First-principles data

Compound	Space group	System	Functional	Calculated E_g (direct) [eV]	expt.
gamma-triphosphorus pentanitride	-	-	HSE06@PBE	4.791	-
monoclinic Li2CdSiO4	C2/m, no. 12	(001) biaxial strain, ε = +2.4%	HSE06@PBE	4.152	-
CdCl2-type magnesium chloride	-	(0001) biaxial strain, ε = +1%	WC	5.321	unstrained MgCl2 (R-3m): band gap = 7.5 eV (estimated from Cl K X-ray emission and absorption spectra)
wurtzite ZnSe	P63mc	+1% biaxial strain in the (0001) plane	HSE06@PBE	2.133	unstrained ZnSe (wurtzite, P63mc): band gap = 2.8 eV